hexagonal LiAlSn₃O₈ (No. 186) by HSE06 hybrid DFT → volume 11 A^3/atom
orthorhombic NaBeB₃O₆ (No. 33) by r2SCAN meta-GGA → volume 11 A^3/atom [lab value: volume = 10.85 Å³/atom (293 K, diffraction)]
orthorhombic GeTeS₂ (No. 57) by r2SCAN+rVV10 → volume 29 A^3/atom
cubic LuNi₇O₁₂ (No. 204) by r2SCAN meta-GGA → volume 9 A^3/atom
V2O(PO4) (I41/amd) by r2SCAN+U → volume 11 A^3/atom
hexagonal CrTc₂C₂ (No. 194) by r2SCAN meta-GGA → volume 10 A^3/atom
NbBeSi (P63/mmc) by r2SCAN meta-GGA → volume 13 A^3/atom
cubic V₃Zn₂N (No. 213) by r2SCAN meta-GGA → volume 12 A^3/atom
tetragonal Mg₅ZrAg₄In₂ (No. 123) by r2SCAN meta-GGA → volume 19 A^3/atom
orthorhombic Sc₂SiS (No. 63) by r2SCAN meta-GGA → volume 18 A^3/atom
tetragonal SrCa₄Ir (No. 87) by r2SCAN meta-GGA → volume 39 A^3/atom
monoclinic Ca₂Ni₃O₈ (No. 12) by r2SCAN+U → volume 11 A^3/atom
monoclinic Sr₂PbTiO₆ (No. 14) by r2SCAN meta-GGA → volume 13 A^3/atom
Ti3TcO (P4/mmm) by r2SCAN meta-GGA → volume 13 A^3/atom
tetragonal BaAu₂O₄ (No. 88) by r2SCAN meta-GGA → volume 15 A^3/atom [lab value: volume = 15.14 Å³/atom (diffraction)]
tetragonal Fe₂Cu (No. 139) by r2SCAN meta-GGA → volume 12 A^3/atom
orthorhombic PbPtO₂ (No. 63) by r2SCAN meta-GGA → volume 19 A^3/atom
AgVS2 (Cm) by r2SCAN+rVV10 → volume 18 A^3/atom
trigonal LiTi₂CO₂ (No. 164) by r2SCAN meta-GGA → volume 9 A^3/atom
TiSi2N4 (P-3m1) by HSE06 hybrid DFT → volume 11 A^3/atom
hexagonal RbMo₃Te₃ (No. 176) by r2SCAN meta-GGA → volume 29 A^3/atom
Ba2AlSbTe5 (Pnma) by r2SCAN+rVV10 → volume 36 A^3/atom
Cs5Tl3Ni8Cr12O48 (R3) by r2SCAN+U → volume 15 A^3/atom
rhombohedral LiBa₃Ca₄ (No. 166) by r2SCAN meta-GGA → volume 49 A^3/atom
rhombohedral CuCrO₂ (No. 166) by r2SCAN+U → volume 11 A^3/atom [lab value: volume = 10.91 Å³/atom (diffraction)]
PN3H6F2 (R32) by r2SCAN+rVV10 → volume 9 A^3/atom
orthorhombic GaP₂ (No. 36) by r2SCAN meta-GGA → volume 21 A^3/atom
CaSn2(OH)6 (R-3) by r2SCAN meta-GGA → volume 13 A^3/atom
monoclinic CsTlTi₄V₆O₂₄ (No. 4) by r2SCAN+U → volume 16 A^3/atom
orthorhombic AuIn₃Te₅ (No. 21) by r2SCAN+rVV10 → volume 34 A^3/atom
tetragonal ordered PdI₁.₅Br₀.₅ (No. 81) by r2SCAN meta-GGA → volume 33 A^3/atom
HfTaCN (P-3m1) by r2SCAN meta-GGA → volume 12 A^3/atom